Calculated properties

Compound	Symmetry	Case	experiment	Functional	Remark	Largest spin moment on one atom [μB]
Al3ScN4	Pmm2, orthorhombic	neutral V_Sc center, 32 atoms/cell	-	DFT-PBE	doubtful	0.445
MnSbSe2I	C2/m, monoclinic	-	-	mBJ	-	4.297
KTiSe2	R3m	(11-20) surface, 3.7 Å film	-	DFT-PBEsol	-	0.753
monoclinic chromium(III) chloride	-	-	CrCl3 (vacancy-ordered CdCl2 type): ordered moment 3 μB (for Cr)	DFT (LDA)	-	2.633
orthorhombic YMnO3	Pnma	(100) surface, 8.4 Å film	-	DFT-PBEsol	-	3.055
Ni2MnCl6	C2/m, monoclinic	free-standing 2D crystal, 1 monolayer	-	rev-vdW-DF2	-	4.412
VAlSe4	P2/m, monoclinic	free-standing 2D crystal, 1 monolayer	-	DFT (LDA)	-	0.003
Mg4AsBr3Cl2	P-62m	Cu substituting for Mg (next to 2 As and 3 Br), 12.5% Cu	-	DFT-PBEsol	-	0.292
Fe2BaS4	P6_3, hexagonal	-	-	DFT (LDA)	-	2.548
AuBe5-type ZrNi5	F-43m	Ti substituting for Zr, 1 in 4	-	DFT-PBE	-	0.233
GaTiCl6	R3, rhombohedral	free-standing 2D crystal, 1 monolayer	-	rVV10	-	0.635
L12 Pt3Nd	-	(111) face, 4.7 Å thick	-	DFT-PBEsol	-	2.925
FeBiO2S	P4mm, tetragonal	-	-	DFT (LDA)	-	3.750
Al4B24CN27	P1, triclinic	-	-	r2SCAN+rVV10	-	0.263
In3GaSe3S	P3m1	neutral Ga vacancy, 32-atom cell	-	r2SCAN+D4	-	0.085
diamond cubic silicon	Fd-3m, cubic	neutral V_Si center, 54 atoms/cell	-	HSE03	-	0.147
HfSe2	-	neutral Se vacancy in a sheet, 36-atom cell	-	DFT (LDA)	-	0.006
FeRuCl6	R3, rhombohedral	-	-	DFT-PBE	-	3.806
GeCrTe3	R-3	-	ordered moment 3 μB (layered van der Waals crystal, ferromagnetic, single crystal, for Cr, 10 K, magnetization)	DFT (LDA)	-	3.429
Zr4VTa3C4N4	P3m1, trigonal	-	-	DFT-PBEsol	doubtful	0.164
VHfO4	Cmmm, orthorhombic	(010) face, 10.0 Å thick	-	DFT-PBE	-	1.309
hexagonal gadolinium oxide	-	-	-	DFT (LDA)	-	6.778
AlVLi2O4	Pmmn, orthorhombic	(100) face, 4.0 Å thick	-	r2SCAN+D3(BJ)	-	1.445
Pb3MgO4	P4mm, tetragonal	Tl_Pb center (site 3 of 3), on 1 of 12 sublattice sites	-	LAK	-	0.102
Mn2Ba2OSe2F2	I4/mmm, tetragonal	(100) face, 4.2 Å thick	-	AM05	-	4.516
Mn3MgTe4	P-4m2, tetragonal	-	-	DFT-PBE	-	4.275
LiCrO2 (lithium chromium oxide)	C2/m, monoclinic	-	LiCrO2 (R-3m): ordered moment 2.68 μB (for Cr, give or take 0.13)	DFT-PBE	-	2.675
RuZrBa2O6	P4/mmm, tetragonal	-	-	HSEsol	-	1.172
SnGeCr2Te6	-	free-standing 2D crystal	-	PBE+U	-	3.424
alpha-copper indium diselenide	-	Ti_In center, x_Ti = 10%	-	DFT-r2SCAN	-	0.779
MnLi3O2F2	Cmmm, orthorhombic	-	-	PW91	-	3.444
SrFe2P4O14	P-1	-	-	BLYP	not the ground state	4.032